## zirconium diselenide, atomically thin sheet, +3% in-plane uniaxial strain perpendicular to the shortest lattice vector
GGA-PBEsol results
valence band maximum below the vacuum level: 5.54 eV

## VNbSiN in R3m, no. 160, under 1.5 GPa
DFT-LDA results
DOS near EF (about ±0.2 eV): 0.908 states/eV per atom
mean carrier speed at the Fermi energy: 3.091 10⁵ m/s

## Zr5TiN6 in C2/m, no. 12, +1.5% [001] uniaxial strain
r2SCAN+rVV10 results
DOS near EF (about ±0.4 eV): 0.353 states/eV per atom

## CaMgPt6O8 in Pm-3, no. 200
GGA-PBE results
volume per atom: 12.3 Å3/atom

## cubic perovskite strontium titanate, (001)-plane biaxial strain: +1%
GGA-PBE results
volume per atom: 12.4 Å3/atom
observed: unstrained SrTiO3 (Pm-3m): volume 11.91 Å³/atom (diffraction)

## rubidium bromide in Pm-3m, no. 221
DFT-LDA results
static dielectric constant κ: 6.8
observed: RbBr (Fm-3m): static permittivity 4.87

## MoReC2S2 in P2/m, no. 10
DFT-LDA results
DOS near EF (about ±0.2 eV): 0.372 states/eV per atom

## Ba3HfTi2O9 in Pmm2, no. 25
SevenNet-l3i5 (machine-learned potential) results
frequency of the lowest Γ-point optical mode (negative values denote imaginary frequencies): -235.4 cm⁻¹